Computed values

r2SCAN run on Zr2VAl3 in R-3m, neutral vanadium-site vacancy (v_V), periodic cell with 24 atoms finished: electronic density of states near the Fermi level (within about 0.4 eV) = 0.808 states/eV per atom
HSE06 run on KCuTe in P-6m2, (11-20)-oriented surface, 6.6-Å-thick slab finished: theoretical direct gap Eg,dir = 2.410 eV
WC run on Sn5GeS6, isolated sheet (remark: doubtful: it includes the strain energy of another functional's geometry) finished: ΔE_mix vs. isostructural 2D GeS and 2D SnS = 3.873 meV atom⁻¹
HSE12 run on Sr4RhAg2 in C2/m, (110)-oriented surface, 8.8-Å-thick slab finished: theoretical bandgap energy = 0.00 eV
PBEsol+DMFT run on Fe6AlSi in P4/mmm, Ga on the Si site (GaSi), 1-in-4 replacement finished: long-time d-shell moment in the paramagnet (maximum over sites) = 1.660 μB, largest unscreened (instantaneous) d-shell local moment = 2.255 μB
TM run on WRu3 in I4/mmm, (100)-oriented surface, 5.7-Å-thick slab (remark: doubtful: it includes the strain energy of another functional's geometry) finished: specific surface energy = 3.79 J m⁻²
LDA run on ordered InP0.375As0.625 in R3m, neutral antisite As on the P sublattice (AsP) (site 2 of 3), 48-atom host supercell, chemical potentials taken from the elemental phases (remark: doubtful: it includes the strain energy of another functional's geometry) finished: defect formation energy = -0.07 eV
r2SCAN run on ThCr2Si2-type SrCo2Si2 in I4/mmm finished: unit cell dimension a = 3.904 angstrom, cell length c = 10.86 angstrom [lab value: a = 3.974 Å (powder X-ray diffraction)]